In experiments on CdS (F-43m), the volume is 24.81 Å³/atom (diffraction). LDA gives CdS [P63mc] a volume of 23.7 Å³/atom.

PBE+D3(BJ) predicts that Ga3InSb4 [P3m1] has a volume of 30.4 Å³/atom.

rev-vdW-DF2 predicts that W3HfSe6Te2 [P-6m2] has a volume of 22.7 Å³/atom.

SevenNet-l3i5 (machine-learned potential) gives Ta<sub>4</sub>Co<sub>6</sub>RhCu [Cm] (-2.4% biaxial strain in the (100) plane) a volume of 13.0 Å³/atom.

GGA-PBEsol gives AuCl [Fm-3m] a volume of 20.1 Å³/atom.

SevenNet-0 (machine-learned potential) gives Bi2GaInS6 [P-6m2] a volume of 25.2 Å³/atom.

EAM (force field) predicts that Mo<sub>4</sub>Co<sub>3</sub> [R3] (at 10 GPa) has a volume of 13.3 Å³/atom.

PET-OMat-S (machine-learned potential) gives Zr3Cu [Pm-3m] (-1% uniaxial strain along [111]) a volume of 20.0 Å³/atom.

GGA-PBE predicts that rhombohedral NiCoC2O6 [R-3, No. 148] (+0.8% biaxial strain parallel to (10-10)) has a volume of 9.5 Å³/atom.

revTPSS gives Ge<sub>4</sub>Sn [I-4m2] a volume of 25.5 Å³/atom.

PBE+U gives Eu4Ta2O9 [P-3m1] a volume of 15.7 Å³/atom.

rigid-ion Morse (force field) predicts that SnGeO<sub>4</sub> [Pmn2<sub>1</sub>] has a volume of 10.6 Å³/atom.